First-principles data

optB88-vdW gives Pt2CoAl3 [P4/mmm] a mean atomic volume of 13.9 Å³ per atom.
r2SCAN gives Nb4V3Mo2 [P-3m1] a lowest optical-branch frequency at the BZ center (negative for an imaginary mode) of 110.0 cm-1.
LDA predicts that NaAuS3 [C2/c] (remark: doubtful: it includes the strain energy of another functional's geometry) has an E_f of -0.36 eV atom⁻¹.
PBE0 predicts that rhombohedral BiF₆Tl [R3̄] has a calculated Eg (direct) of 5.091 eV.
PBEsol predicts that trigonal AlHfNbO₆ [P3̄1c] has an E_f of -2.91 eV atom⁻¹.
r²SCAN+D3(BJ)-ATM gives orthorhombic AsBi₂Sb₅Ti₄ [Amm2] a near-Fermi-level density of states (DOS, window half-width ≈ 0.4 eV) of 0.382 states/eV per atom.
r2SCAN gives C49-Si₂Ti a near-Fermi-level density of states (DOS, window half-width ≈ 0.2 eV) of 0.248 states/eV per atom.
LDA predicts that TiCoGe [P-62m] (+3.6% biaxial strain in the (0001) plane) (remark: doubtful: the average over energy may be far from the value at the Fermi level itself, and can even change the other way) has a near-Fermi-level density of states (DOS, window half-width ≈ 0.2 eV) of 0.889 states/eV per atom.
PBEsol+D3(BJ) predicts that GaBiO4 [Cmmm] (remark: doubtful) has a lowest optical-branch frequency at the BZ center (negative for an imaginary mode) of 63.85 cm-1.
PET-MAD-S 1.6 (machine-learned potential) gives AgIn2BiS2 [I-4m2] an isotropic shear modulus μ (Hill approximation) of 12.49 GPa, a polycrystalline Young's modulus (Hill) of 34.41 GPa, an elastic tensor component C11 of 74.09 GPa, an elastic tensor component C12 of 33.01 GPa, an elastic tensor component C13 of 40.03 GPa and an elastic tensor component C33 of 52.24 GPa.
r2SCAN gives rhombohedral Cd₆MgSeTe₆ [R3m] (remark: without LO-TO splitting) a top zone-centre optical mode of 262 cm-1.
r2SCAN predicts that hexagonal Fe₃InSn₂ [P6/mmm] (remark: not the ground state) has a magnetic moment of 1.09 Bohr magnetons per atom.
r2SCAN predicts that SrAg2Se2 [P-3m1] has a lowest optical-branch frequency at the BZ center (negative for an imaginary mode) of 50.73 cm-1.
vdW-DF2 predicts that In [I4/mmm] has a resistivity–mean free path product in the basal plane of 8.435 10⁻¹⁶ Ω m² and a ρ × λ parallel to the c axis of 10.73 10⁻¹⁶ Ω m².
AFQMC predicts that monoclinic AlBiO₃ [Cm] has a cohesive energy (E_coh) of 5.197 eV atom⁻¹.
r2SCAN gives CdGeP₂ chalcopyrite ((110) plane strained biaxially by -1%) an elastic strain energy of 2.020 meV atom⁻¹ and a half-trace of the in-plane stress tensor (compression negative) of -1.453 GPa.
r2SCAN predicts that orthorhombic Al₂Mo₃V₆Zn [Immm] has a polycrystalline longitudinal sound velocity of 6.028 km/s, an isotropic aggregate VS of 2.561 km/s and an elastic-constant Debye temperature TD of 357.2 K.
PBEsol predicts that Rb2BaThSe4 [P2/m] has a static relative permittivity of 12.2.
rVV10 gives trigonal S₄Se₂Sn₂Zr [P3m1] (under uniaxial strain of -1.5% in the [112̄0] direction) a mean atomic volume of 24.3 Å³ per atom.
rSCAN gives tetragonal F₆MgRa₂ [I4/mmm] (remark: doubtful: it includes the strain energy of another functional's geometry) an E_f of -4.04 eV atom⁻¹.
PBEsol predicts that rhombohedral ordered Mg₀.₅Cd₀.₅S [R3m] (at 3 GPa) (remark: without LO-TO splitting) has a top zone-centre optical mode of 361 cm-1.
v2-sregTM predicts that rhombohedral AuBrCa₂O₂ [R3̄m] (remark: doubtful) has a hole effective mass (harmonic mean over directions) of 7.160 m0.
HSE06 predicts that orthorhombic BCu₂In₂ [Immm] has a mean atomic volume of 15.5 Å³ per atom.
HSE06 predicts that tetragonal AgCuPtZn [P4mm] (remark: without LO-TO splitting) has a top zone-centre optical mode of 207 cm-1.
PBEsol predicts that Sc3InS [Pm-3m] has a near-Fermi-level density of states (DOS, window half-width ≈ 0.2 eV) of 0.526 states/eV per atom, an isotropic shear modulus μ (Hill approximation) of 51.12 GPa, a polycrystalline Young's modulus (Hill) of 127.2 GPa, an elastic tensor component C11 of 210.7 GPa, an elastic tensor component C12 of 18.97 GPa and an elastic tensor component C44 of 32.62 GPa.
OFR2 predicts that Ag3In2GaO6 [C2/m] has a calculated band gap Eg of 0.43 eV.
r2SCAN predicts that hexagonal C₂Ru₄SSe [P6̄m2] has a mean atomic volume of 12.9 Å³ per atom.
HSE06 predicts that orthorhombic NiW₂ [Cmmm] has a mean atomic volume of 14.0 Å³ per atom.
HSE06 predicts that rhombohedral Cl₃Cr [R3̄c] has a magnetic moment of 0.00 Bohr magnetons per atom. Experiment gives Cl3Cr (rhombohedral low-temperature phase, R-3) a saturation moment per atom of 0.75 μB (in a saturating field, 2 K, magnetization).
PBEsol gives Mg3Sc4Ti [P4/mmm] an elastic tensor component C33 of 74.64 GPa, an elastic tensor component C44 of 54.39 GPa, a Poisson's ratio (Voigt–Reuss–Hill average) of 0.254, a polycrystalline longitudinal sound velocity of 5.898 km/s, an isotropic aggregate VS of 3.386 km/s and an elastic-constant Debye temperature TD of 399.4 K.
HSE06 predicts that Zr3Sc2Zn [P4/mmm] has an E_f of -0.04 eV atom⁻¹.
PBEsol predicts that Ba6SrCa2Zn3 [Cmm2] (-1.5% biaxial strain in the (001) plane) has a lowest optical-branch frequency at the BZ center (negative for an imaginary mode) of 32.95 cm-1.